Crystal & Space group & System & Functional & Remark & Result & observed \\
\hline
Ni2PAsSe6 & Cm & -1.2% biaxial strain in the (001) plane & rev-vdW-DF2 & - & a-axis lattice constant 6.157 angstrom; lattice parameter b 10.65 angstrom; lattice constant c 6.515 angstrom; theoretical density 5.614 g/cm^3; mean distance to the closest neighbouring atom 2.346 angstrom; minimum first-shell coordination distance d$_{min}$ of P 2.256 angstrom & - \\
antifluorite Li$_{2}$Se & - & - & PBE+D2 & without LO-TO splitting & highest phonon wavenumber at q = 0 (without LO–TO splitting) 371 1/cm & - \\
Ge11Sn & P3m1 & - & GFN1-xTB (tight binding) & - & computed E$_{g}$ 0.00 eV & - \\
SnTiHf$_{2}$S$_{8}$ & - & two-dimensional (2D) nanosheet, uniaxial strain of +0.5% in the sheet plane, transverse to the shortest primitive vector & PBEsol & - & E$_{vac}$ − E$_{VBM}$ 6.34 eV & - \\
InCsOS & Pmm2 & P = 4.5 GPa & HSE06@PBE & - & computed E$_{g}$ 1.41 eV & - \\
Ni$_{4}$YGeSi & Pnma & - & PBE & - & largest single-site spin moment (m$_{max}$) 0.000 μB & - \\
NiSe & P4$_{2}$/mmc & - & PBEsol & - & mean atomic volume 18.1 Å^3/atom & NiSe (P63/mmc): volume = 15.51 Å³/atom (diffraction) \\
ordered Cd$_{0.25}$Zn$_{0.75}$Te & Amm2 & uniaxial strain ∥ [001]: +2.4%, transverse dimensions constant & HSE06@PBE & - & computed E$_{g}$ 1.49 eV & - \\
Ag$_{2}$K$_{2}$GeSe$_{4}$ & Fddd & - & r2SCAN & - & lowest optical phonon frequency at Γ (imaginary shown as negative) 22.29 1/cm; average electronic part of the relative permittivity 5.619; n$_{avg}$ (long-wavelength limit, mean over directions) 2.370 & - \\
h-BN & P6$_{3}$/mmc & -2% [11$\bar{2}$0] uniaxial strain & rev-vdW-DF2 & - & avg. transverse strain ε$_{T}$ 0.170 % & - \\
Pt$_{3}$TiSSe$_{7}$ & Pm & P = 1 GPa & PBE+D3(BJ) & - & near-Fermi-level density of states (DOS, window half-width ≈ 0.4 eV) 0.263 states/eV per atom & - \\
LiHV$_{2}$O$_{6}$ & R3 & - & PBEsol & - & hole effective mass m$_{h}$* harmonically averaged over directions 2.465 mₑ & - \\
In$_{3}$PdNi$_{2}$ & Cmmm & P = 12 GPa & r2SCAN & - & a-axis lattice constant 5.281 angstrom; lattice parameter b 8.944 angstrom; lattice constant c 4.249 angstrom; theoretical density 9.405 g/cm^3; mean distance to the closest neighbouring atom 2.582 angstrom; minimum first-shell coordination distance d$_{min}$ of Pd 2.597 angstrom & - \\
Zn$_{2}$AsI & R3m & - & LDA & - & effective mass of electrons 0.07 mₑ & - \\
ordered Cd$_{0.5}$Hg$_{0.5}$S & Pmm2 & biaxial ε$_{∥}$ = -2%, (100) plane & PET-OMat-S (machine-learned potential) & - & mean atomic volume 26.0 Å^3/atom & - \\
Ni$_{4}$CdCaO$_{8}$ & F$\bar{4}$3m & - & CHGNet 0.3.0 (machine-learned potential) & without LO-TO splitting & highest phonon wavenumber at q = 0 (without LO–TO splitting) 583 1/cm & - \\
Al$_{3}$LuLa$_{2}$O$_{9}$ & Cmmm & P = 3 GPa & PBE & - & hole effective mass m$_{h}$* harmonically averaged over directions 0.866 mₑ & - \\
Mg2Pd & P6222 & - & LDA & doubtful: it includes the strain energy of another functional's geometry & formation energy -0.54 eV/atom & - \\
Rb2CaH4 & I4/mmm & -3% biaxial strain in the (110) plane, other dimensions held & WC & - & computed E$_{g}$^dir 3.130 eV & - \\
Al$_{2}$NiRh & P4/mmm & - & PW91 & - & mean atomic volume 12.9 Å^3/atom & - \\
InSe & - & two-dimensional (2D) nanosheet & optB88-vdW & - & computed E$_{g}$ 1.42 eV & - \\
Mn$_{2}$ScInO$_{6}$ & P$\bar{3}$m1 & - & MACE-MPA-0 (machine-learned potential) & - & bulk modulus B$_{0}$ 162 GPa & - \\
Ti$_{2}$SnPb$_{3}$O$_{9}$ & Pm & - & PBEsol & doubtful & hole effective mass m$_{h}$* harmonically averaged over directions 0.567 mₑ & - \\
ScAg$_{2}$Mg & Fm$\bar{3}$m & - & vdW-DF-C09 & - & mean atomic volume 18.4 Å^3/atom & - \\